We ran PBE+U on NaAg2MnF6 (space group P2_1/c, #14) and found that its largest spin moment on one atom is 3.850 μB.
When CuV2O6 (space group P-1, #2) is calculated with PBE+rVV10L, the largest spin moment on one atom is 0.556 μB. In experiments on CuV2O6 (P-1), the ordered moment is 0.72 μB (triclinic, for Cu, 0 K, powder neutron diffraction with NMR extrapolation).
When spinel ZnMn2O4 is calculated with PBE+U (remark: not the ground state), the largest spin moment on one atom is 3.785 μB.
We ran PBEsol+U on a 2D sheet of CdMnCl4 (in-plane εxx = εyy = +2.4%) and found that its largest spin moment on one atom is 4.650 μB, its energy relative to the unstrained cell is 5.722 meV/atom and its mean in-plane stress, positive in tension is 0.950 N/m.
We ran PBEsol on a sheet of Cr2IBr5 (-1% biaxial strain in its plane) and found that its largest spin moment on one atom is 2.741 μB, its energy relative to the unstrained cell is 1.160 meV/atom and its mean in-plane stress, positive in tension is -0.431 N/m.
We ran PBE+U on BaCr2B2O7 (space group C2, #5) and found that its largest spin moment on one atom is 2.840 μB.
We ran LDA on K3Mn2Cl7 (space group I4/mmm, #139) and found that its largest spin moment on one atom is 4.405 μB.
When Pb2TiRuO6 (space group I4/m) (+1.6% uniaxial strain along [001], other dimensions held) is calculated with HSE06, the largest spin moment on one atom is 1.152 μB.
We ran HSE06 on VS2 (space group Imma) and found that its largest spin moment on one atom is 1.236 μB.
We ran PBE on La2NiO4 (space group Fmmm, #69) and found that its largest spin moment on one atom is 1.261 μB. When La2NiO4 (P42/ncm) is measured, the ordered moment is 1.7 μB (for Ni, roughly).
When Ca2TiMnO6 (space group P4/mmm, #123) (at the lattice parameters of Sr2TiMnO6) is calculated with PBE, the largest spin moment on one atom is 2.677 μB.
We ran r²SCAN+rVV10 on Li4Co3OF8 (space group Cm, #8) and found that its largest spin moment on one atom is 2.626 μB.
When K2LiOs2O6 (space group R-3, #148) (-0.8% [0001] uniaxial strain) is calculated with PBE, the largest spin moment on one atom is 0.372 μB, the energy relative to the unstrained cell is 0.422 meV/atom and the uniaxial stress, positive in tension is -0.880 GPa.
When CoCl2 (space group P-3m1, #164) (at the lattice parameters of CoBr2) is calculated with LDA, the largest spin moment on one atom is 2.415 μB. Experimentally, unstrained CoCl2 (rhombohedral, R-3m) has an ordered moment of 3.1 μB (for Co, neutron diffraction).
When HfVSe4 (space group Pc) is calculated with HSE06, the largest spin moment on one atom is 1.781 μB.
We ran PBE on NaGdO2 (space group I4_1/amd, #141) (+2% (001) biaxial strain) and found that its largest spin moment on one atom is 6.796 μB, its energy relative to the unstrained cell is 6.848 meV/atom and its mean in-plane stress, positive in tension is 3.680 GPa.
When LuNiSi3 (space group Cmmm, #65) is calculated with PBE, the largest spin moment on one atom is 0.000 μB.
When Cr4Al13As4 (space group F-43m) is calculated with PBE, the largest spin moment on one atom is 0.000 μB.
We ran r2SCAN on MnTiO3 (space group R3c) (at 2 GPa) and found that its largest spin moment on one atom is 4.423 μB. Experiment gives MnTiO3 (R3c) at ambient pressure an ordered moment of 3.9 μB (for Mn, at 2 K, by neutron diffraction).
We ran PBE on Li8MgCo4Hg3 (space group P-42m) and found that its largest spin moment on one atom is 1.530 μB.
We ran r2SCAN on NaFeO2 (space group C2/m, #12) and found that its largest spin moment on one atom is 3.907 μB. In experiments on NaFeO2 (β, Pna21), the ordered moment is 4.2 μB (for Fe, 290 K).
We ran PBE+U on AgFeVO4 (space group Imma) and found that its largest spin moment on one atom is 3.750 μB.
We ran r2SCAN on Ni3PO4F3 (space group R3, #146) and found that its largest spin moment on one atom is 1.710 μB.
We ran AM05 on MnS2 (space group Pnnm, #58) (+1.5% strain along the [100] axis, no transverse cell relaxation) and found that its largest spin moment on one atom is 1.111 μB, its energy relative to the unstrained cell is 2.595 meV/atom and its uniaxial stress, positive in tension is 4.392 GPa. In experiments on unstrained MnS2 (Pa-3), the ordered moment is 5 μB (for Mn, 4.2 K).